When ordered InSe0.5S0.5 in P-6m2 is calculated with PBE+D3(BJ), the elastic tensor component C13 is 12.88 GPa, the elastic tensor component C33 is 37.15 GPa, the elastic tensor component C44 is 9.01 GPa and the Poisson's ratio (Hill) is 0.276. When AuInSb2 in P-4m2 is calculated with GGA-PBE, the elastic tensor component C13 is 42.00 GPa, the elastic tensor component C33 is 48.14 GPa, the elastic tensor component C44 is 8.26 GPa, the Poisson's ratio (Hill) is 0.429, the longitudinal sound speed in the polycrystalline material is 2.773 km/s and the polycrystalline transverse sound velocity is 0.976 km/s. We ran PBE+D3(BJ) on Cd2AsI in P3m1 (remark: doubtful) and found that its elastic tensor component C13 is 10.19 GPa, its elastic tensor component C33 is 36.91 GPa and its elastic tensor component C44 is 2.51 GPa. We ran GGA-PBE on NaAsF4 in R-3m and found that its elastic tensor component C13 is 35.64 GPa, its elastic tensor component C33 is 74.24 GPa and its elastic tensor component C44 is 28.57 GPa. As measured, InP (F-43m) has a Poisson's ratio of 0.36 and a Knoop hardness of 4.51 GPa. As measured, InP (zincblende, F-43m) has a longitudinal speed of sound of 5.13 km/s (300 K). When wurtzite InP in P63mc is calculated with PBE+D4, the elastic tensor component C13 is 35.51 GPa, the elastic tensor component C33 is 127.8 GPa, the elastic tensor component C44 is 25.43 GPa, the Poisson's ratio (Hill) is 0.295, the empirically predicted hardness HV is 4.650 GPa and the longitudinal sound speed in the polycrystalline material is 4.751 km/s. We ran PBE+D3(BJ) on ordered Cd0.5Hg0.5I2 in P-4m2 and found that its elastic tensor component C13 is 10.62 GPa, its elastic tensor component C33 is 15.16 GPa and its elastic tensor component C44 is 6.90 GPa. When PbSiC2 in P3m1 is calculated with LDA, the elastic tensor component C13 is 52.16 GPa, the elastic tensor component C33 is 404.6 GPa and the elastic tensor component C44 is 93.56 GPa. When Cd5SeTe4 in R3m is calculated with GGA-PBE, the elastic tensor component C13 is 24.64 GPa, the elastic tensor component C33 is 62.19 GPa and the elastic tensor component C44 is 11.64 GPa. When TiS2 in P-3m1 is calculated with PBE+D3(BJ), the elastic tensor component C13 is 11.74 GPa, the elastic tensor component C33 is 59.02 GPa, the elastic tensor component C44 is 20.94 GPa and the Poisson's ratio (Hill) is 0.192. When Ge3Si11 in R3m is calculated with GFN1-xTB (tight binding), the elastic tensor component C13 is 44.85 GPa, the elastic tensor component C33 is 153.7 GPa, the elastic tensor component C44 is 38.97 GPa, the Poisson's ratio (Hill) is 0.271, the empirically predicted hardness HV is 6.622 GPa and the longitudinal sound speed in the polycrystalline material is 7.077 km/s. When ordered Sn0.1Si0.9 in I-4 is calculated with GGA-PBE, the elastic tensor component C13 is 52.60 GPa, the elastic tensor component C33 is 139.2 GPa, the elastic tensor component C44 is 67.81 GPa, the Poisson's ratio (Hill) is 0.218, the empirically predicted hardness HV is 8.523 GPa and the longitudinal sound speed in the polycrystalline material is 7.414 km/s. When ordered In0.75Ga0.25S in P3m1 is calculated with PBE+D3(BJ), the elastic tensor component C13 is 12.58 GPa, the elastic tensor component C33 is 36.70 GPa, the elastic tensor component C44 is 11.34 GPa and the Poisson's ratio (Hill) is 0.254.